DFT results

DFT (r2SCAN) predicts that SrCaAlNbO<sub>6</sub> in R3, no. 146 has a crystallographic density D<sub>x</sub> of 4.97 g cm⁻³, an E<sub>compound</sub> − E<sub>competing</sub> phases of 17 meV/atom and an E<sub>coh</sub> of 6.37 eV atom⁻¹.
HSE06, on LAK's cells predicts that ZnAlSiP<sub>3</sub> in Cm, no. 8 has a dE_g/d(ln V) (HSE06) of 0.43 eV and a dE_g/dP (HSE06) of -4.9 meV per GPa.
DFT (r2SCAN) gives Ag<sub>4</sub>CdFe<sub>2</sub>SnO<sub>8</sub> in P1, no. 1 a maximum atomic magnetic moment μ<sub>max</sub> of 3.59 μB, a magnetic polarization J of 0.00 T and a FM stabilisation energy against the most favourable competing order of -174 meV per magnetic atom.
r2SCAN+U gives Cu2Co5O8 in P2/m an E<sub>f</sub> of -1.05 eV atom⁻¹.
r2SCAN+rVV10 predicts that chalcopyrite MgSiN<sub>2</sub> has a net spin moment of 0.00 μB/atom.
Measurements on Sr2MnWO6 (P21/c) find an ordered moment of 4.54 μB (for Mn, 2.4 K, neutron powder diffraction). r2SCAN+U gives monoclinic Sr2MnWO6 in P2_1/c, #14 a maximum atomic magnetic moment μ<sub>max</sub> of 4.20 μB, a magnetic polarization J of 0.00 T and a FM stabilisation energy against the most favourable competing order of -9 meV per magnetic atom.
DFT (r2SCAN) gives Fe<sub>5</sub>Si<sub>3</sub>(110) surface in Cmmm, no. 65 a surface formation energy of 2.05 J m⁻².
DFT (r2SCAN) gives Sc<sub>2</sub>WN<sub>4</sub> in Pnma, no. 62 a crystallographic density D<sub>x</sub> of 5.99 g cm⁻³ and an E<sub>coh</sub> of 6.48 eV atom⁻¹.
r2SCAN+rVV10 gives BiGaO2 in Ibam a crystallographic density D<sub>x</sub> of 7.03 g cm⁻³, an E<sub>compound</sub> − E<sub>competing</sub> phases of 324 meV/atom and an E<sub>coh</sub> of 4.13 eV atom⁻¹.
r2SCAN+rVV10 gives the (100) surface of FeS2 in I-42d an electron work function of 5.64 eV.
hybrid DFT (HSE06) gives Cu<sub>2</sub>ZnO<sub>4</sub> in Fd-3m, no. 227 an E<sub>f</sub> of -0.72 eV atom⁻¹.
DFT (r2SCAN) predicts that CoPN<sub>2</sub> in Fdd2, no. 43 has a calculated band gap of 0.54 eV.
DFT (r2SCAN) predicts that La<sub>2</sub>Rh<sub>3</sub>C<sub>2</sub> in Cmmm, no. 65 has an E<sub>f</sub> of -0.40 eV atom⁻¹.
DFT (r2SCAN) predicts that Zr<sub>3</sub>TaMn<sub>3</sub> in P6mm, no. 183 has a net spin moment of 0.34 μB/atom.
DFT (r2SCAN) predicts that Zr3O2 in P3121 has a calculated band gap of 0.00 eV.
DFT (r2SCAN) predicts that Cr<sub>3</sub>CN<sub>2</sub> in Immm, no. 71 has a net spin moment of 0.00 μB/atom.